We ran r²SCAN on MoTaNbC3 (P3m1, trigonal) and found that its near-Fermi-level density of states (DOS, window half-width ≈ 0.2 eV) is 0.458 states/eV per atom.

When monoclinic Cr3Se4 is calculated with MACE-MPA-0 (machine-learned potential), the volume is 20.2 A^3/atom.

We ran HSE06@PBE on zinc-blende GaAs ((110) biaxial strain, ε = +1%) and found that its calculated smallest valence-to-conduction band gap at the same k-point is 1.051 eV. In experiments on unstrained GaAs (cubic, F-43m), the band gap is 1.42 eV (direct).

We ran PBEsol on BaCaMg4Sb4 (P2/m, monoclinic) and found that its volume is 29.7 A^3/atom.

We ran MACE-MPA-0 (machine-learned potential) on CuInSe2 (R3m, rhombohedral) ((10-10) biaxial strain, ε = -2.25%) and found that its volume is 24.6 A^3/atom. Experimentally, unstrained CuInSe2 (I-42d) has a volume of 24.29 Å³/atom (diffraction).

When Ti4Ta2CN (P-3m1) is calculated with PET-OMat-S (machine-learned potential), the c11 is 147.7 GPa, the c12 is 283.0 GPa, the c13 is 88.90 GPa, the c33 is 275.6 GPa and the c44 is 12.73 GPa.

We ran HSE06 on SrGa2TiO6 (R32) (on the lattice of SrAl2TiO6) and found that its calculated smallest valence-to-conduction band gap at the same k-point is 3.305 eV.

We ran GFN1-xTB (tight binding) on a sheet of MoSe2 (-1.5% biaxial strain in its plane) and found that its E(ε) − E(0) is 4.400 meV atom⁻¹ and its average in-plane stress (tensile positive) is -1.482 N/m.

When Ti3AlC2 (P63/mmc, hexagonal) is calculated with r²SCAN, the volume is 12.7 A^3/atom.

We ran MS2 on SrPdGa3 (Cmcm, orthorhombic) and found that its near-Fermi-level density of states (DOS, window half-width ≈ 0.2 eV) is 0.302 states/eV per atom.

When SrCaTiZrO6 (F-43m) is calculated with PBE, the E_f is -3.17 eV/atom.

When CrTaNb4N6 (P3m1, trigonal) (using the TiTaNb4N6 cell parameters) is calculated with LDA, the net magnetization is 0.00 μB/atom.